Calculated properties

At the DFT (r2SCAN) level, Ag1 In1 Ta1 Zn1 (P4mm) (remark: without LO-TO splitting) shows a highest optical phonon frequency at Γ of 198 cm-1.
According to hybrid DFT (HSE06), Al1 Nb1 Rh2 (Fm3̄m) (remark: without LO-TO splitting) has a highest optical phonon frequency at Γ of 278 cm-1.
According to DFT (LDA), Pb3 S2 Se2 Zn1 (R3m) (on the lattice of Pb3CdS2Se2) (remark: without LO-TO splitting) has a highest optical phonon frequency at Γ of 227 cm-1.
At the SevenNet-0 (machine-learned potential) level, Al1 Ca1 La2 O1 (P4/mmm) (remark: without LO-TO splitting) shows a highest optical phonon frequency at Γ of 240 cm-1.
According to DFT (r2SCAN), ZnO2 (Pa-3) (+1% biaxial strain in the (110) plane) (remark: without LO-TO splitting) has a highest optical phonon frequency at Γ of 878 cm-1.
According to r2SCAN+D3(BJ), Pt3 S5 Te1 (Cm) (+1.5% uniaxial strain along [010]) (remark: without LO-TO splitting) has a highest optical phonon frequency at Γ of 360 cm-1.
According to PET-OMAD-S+D3(BJ) (machine-learned potential), chalcopyrite AgGaSe₂ (I4̄2d) (remark: without LO-TO splitting) has a highest optical phonon frequency at Γ of 248 cm-1. Experimentally, it has a highest zone-centre phonon of 254.8 cm⁻¹ (Raman scattering).
According to DFT-PBEsol, Pd1 Sb2 (Pnnm) (+2.4% uniaxial strain along [010], other dimensions held) (remark: without LO-TO splitting) has a highest optical phonon frequency at Γ of 192 cm-1.
According to DFT-PBEsol, In1 Na3 P2 (Ibam) (-3% biaxial strain in the (001) plane) (remark: without LO-TO splitting) has a highest optical phonon frequency at Γ of 292 cm-1.
At the hybrid DFT (HSE06) level, ordered Ba₀.₅Ca₀.₅ZnIn (P3̄m1) (remark: without LO-TO splitting) shows a highest optical phonon frequency at Γ of 187 cm-1.
According to GFN1-xTB (tight binding), η-Ti₃N₂ (at 5 GPa) (remark: without LO-TO splitting) has a highest optical phonon frequency at Γ of 431 cm-1.
According to MACE-MPA-0 (machine-learned potential), Fe2 Ga1 Ti1 (Fm3̄m) (remark: without LO-TO splitting) has a highest optical phonon frequency at Γ of 248 cm-1.
At the DFT-PBEsol level, Si4 Ta1 Ti1 W2 (Pmm2) (remark: without LO-TO splitting) shows a highest optical phonon frequency at Γ of 422 cm-1.
According to DFT-PBEsol, Hg5 Se7 Zn2 (I4̄m2) (remark: without LO-TO splitting) has a highest optical phonon frequency at Γ of 203 cm-1.
At the DFT (r2SCAN) level, In7 N3 Sb4 (R3) (remark: without LO-TO splitting) shows a highest optical phonon frequency at Γ of 475 cm-1.
At the DFT-PBEsol level, Au2AgPdIn2 (P-4m2) (remark: without LO-TO splitting) shows a highest optical phonon frequency at Γ of 168 cm-1.
According to MACE-MPA-0 (machine-learned potential), F6 Li2 Mo1 Na1 (R3̄) (+3% uniaxial strain along [0001], other dimensions held) (remark: without LO-TO splitting) has a highest optical phonon frequency at Γ of 487 cm-1.
According to PET-MAD-S 1.6+D3(BJ) (machine-learned potential), TeAsCl (P63mc) (+2.4% uniaxial strain along [1-100], other dimensions held) (remark: without LO-TO splitting) has a highest optical phonon frequency at Γ of 265 cm-1.
According to PET-OMat-S (machine-learned potential), Mo2RuNi (Pmm2) (remark: without LO-TO splitting) has a highest optical phonon frequency at Γ of 220 cm-1.
According to vdW-DF3-opt1, BiSeBr (P63mc) (remark: without LO-TO splitting) has a highest optical phonon frequency at Γ of 188 cm-1. Experiment gives BiSeBr (Pnma) a highest zone-centre phonon of 180 cm⁻¹ (film, Raman).
At the hybrid DFT (HSE06) level, Mo1 N1 (P6₃/mmc) (remark: without LO-TO splitting) shows a highest optical phonon frequency at Γ of 641 cm-1.
At the DFT-PBEsol level, BSi2As (I-42d) (+1.5% biaxial strain in the (001) plane, other dimensions held) (remark: without LO-TO splitting) shows a highest optical phonon frequency at Γ of 714 cm-1.
According to r2SCAN+D3(BJ), ordered ZrS₀.₅SeTe₀.₅ (Cm) (remark: without LO-TO splitting) has a highest optical phonon frequency at Γ of 299 cm-1.
At the hybrid DFT (HSE06) level, ThSi2-type YSi₂ (I4₁/amd) (+3% uniaxial strain along [100], other dimensions held) (remark: without LO-TO splitting) shows a highest optical phonon frequency at Γ of 416 cm-1.
At the PET-MAD-S 1.6 (machine-learned potential) level, Rh2 Ta1 W3 (Fmm2) (remark: without LO-TO splitting) shows a highest optical phonon frequency at Γ of 340 cm-1.
According to DFT (r2SCAN), In3GaO6 (Cmc21) (at 12 GPa) (remark: without LO-TO splitting) has a highest optical phonon frequency at Γ of 731 cm-1.
At the hybrid DFT (HSE06) level, TaTiNb4Si4 (P4/m) (+1% biaxial strain in the (001) plane) (remark: without LO-TO splitting) shows a highest optical phonon frequency at Γ of 479 cm-1.
At the rVV10 level, Br1 I1 (P2₁/c) (at 4 GPa) (remark: without LO-TO splitting) shows a highest optical phonon frequency at Γ of 205 cm-1.
At the DFT-PBEsol level, ordered In₂.₅Ga₀.₅S₄ (I4̄) (at 8 GPa) (remark: without LO-TO splitting) shows a highest optical phonon frequency at Γ of 323 cm-1.
At the DFT (r2SCAN) level, Al1 In5 N3 P3 (P3m1) (remark: without LO-TO splitting) shows a highest optical phonon frequency at Γ of 699 cm-1.
At the DFT-PBEsol level, cubic perovskite PbTiO₃ (remark: without LO-TO splitting) shows a highest optical phonon frequency at Γ of 484 cm-1. Experiment gives PbTiO3 (tetragonal, P4mm) a highest zone-centre phonon of 794 cm⁻¹ (single crystal, A1(LO3) mode, Raman).
At the r2SCAN+D4 level, Sr2BeN2 (I4/mmm) (remark: without LO-TO splitting) shows a highest optical phonon frequency at Γ of 1218 cm-1.